First-principles data

crystal & space group & case & theory & remark & computed E$_{g}$ [eV] & experiment \\
\hline
tetragonal Al$_{5}$P$_{4}$Sb & I$\bar{4}$ & -4.5% equibiaxial strain in (001) & DFT (LDA) & - & 0.9 & - \\
Hf8Rh2AgAu & I4/mmm & - & DFT (r2SCAN) & - & 0.0 & - \\
orthorhombic SbAsS$_{2}$F$_{2}$ & Pmn2$_{1}$ & - & DD-r²SCANH & - & 2.3 & - \\
MgZnGa & I4mm & - & hybrid DFT (HSE06) & - & 0.0 & - \\
rhombohedral TiF & R$\bar{3}$m & -1% equibiaxial strain in (0001) & r²SCAN+D3(BJ) & - & 0.0 & - \\
monoclinic InBiO$_{4}$ & P2/c & - & SOGGA11 & - & 0.3 & - \\
cubic MgZrRhZn & F$\bar{4}$3m & - & N12-SX & - & 0.0 & - \\
rhombohedral Ta$_{3}$Sb$_{2}$ & R$\bar{3}$m & - & OFR2 & - & 0.0 & - \\
cubic Ni$_{7}$Cu & Fm$\bar{3}$m & at the lattice parameters of Pd$_{7}$Cu & DFT (r2SCAN) & - & 0.0 & - \\
HfO2 & P42/nmc & +1% uniaxial strain along [110] & GLLB-SC & - & 7.8 & unstrained HfO2 (monoclinic, P21/c): band gap = 5.7 eV \\
orthorhombic AlAsO$_{4}$ & Cmmm & - & hybrid DFT (HSE06) & - & 3.5 & - \\
LaAgOSe & P4/nmm & - & r²SCAN+D3(BJ) & - & 1.7 & - \\
trigonal Hf$_{2}$Ti$_{3}$VN$_{6}$ & P$\bar{3}$m1 & - & hybrid DFT (HSE06) & - & 0.0 & - \\
monoclinic Ga$_{4}$Te$_{3}$Se & Pm & [100]–[010] shear strain: +3% & RS-DDH & - & 1.1 & - \\
Sc2TiCu3 & Cmmm & - & hybrid DFT (HSE06) & - & 0.0 & - \\
rhombohedral CdHg$_{3}$S$_{3}$Se & R3m & - & hybrid DFT (HSE06) & - & 0.3 & - \\
hexagonal Ti$_{3}$Ir$_{2}$Ga$_{3}$ & P$\bar{6}$2m & at the lattice parameters of Ti$_{3}$Co$_{2}$Ga$_{3}$ & HSEsol & - & 0.0 & - \\
monoclinic LuScSi$_{2}$O$_{7}$ & C2 & - & DFT (LDA) & - & 4.8 & - \\
trigonal KInMo$_{2}$O$_{8}$ & P$\bar{3}$m1 & - & DFT-PBEsol & - & 4.1 & - \\
tetragonal MgCdSi$_{2}$As$_{4}$ & I$\bar{4}$ & - & hybrid DFT (HSE06) & - & 1.9 & - \\
half-Heusler TiCoAs & - & P = 4 GPa & WC & - & 1.4 & - \\
monoclinic SnGe$_{2}$S$_{6}$ & C2/c & at the lattice parameters of SnGe$_{2}$Se$_{6}$ & AM05 & - & 1.5 & - \\
tetragonal Li$_{4}$ZrS$_{4}$ & I$\bar{4}$2m & - & OFR2 & doubtful: the cell isn't fully relaxed & 2.9 & - \\
orthorhombic Nb$_{3}$V$_{2}$Cr & Cmmm & (001) in-plane biaxial strain of +3.6%, no out-of-plane cell relaxation & DFT (r2SCAN) & - & 0.0 & - \\
orthorhombic InZrF$_{5}$ & Imm2 & - & hybrid DFT (HSE06) & - & 4.4 & - \\
monoclinic Mg$_{2}$CdZnSe$_{3}$S & Cm & - & r²SCAN+D3(BJ) & - & 2.4 & - \\
trigonal Mg$_{5}$ZnTe$_{6}$ & P$\bar{3}$1m & under uniaxial strain of +2% in the [0001] direction & hybrid DFT (HSE06) & - & 0.5 & - \\
In2MnZnF6 & Fm-3m & - & DFT (r2SCAN) & - & 2.5 & - \\
cubic PtAg$_{3}$ & Pm$\bar{3}$m & - & hybrid DFT (HSE06) & - & 0.0 & - \\
chalcopyrite CuAlSe$_{2}$ & - & +2% equibiaxial strain in (100) & ωB97X & - & 6.7 & unstrained CuAlSe2 (I-42d): band gap = 2.67 eV (295 K) \\
SiSe2 & Fdd2 & - & hybrid DFT (HSE06) & - & 3.2 & SiSe2 (phase not stated): band gap = 2.4 eV \\
trigonal CoPtW$_{2}$P$_{4}$ & P$\bar{3}$m1 & - & HISS+SOC & - & 0.0 & - \\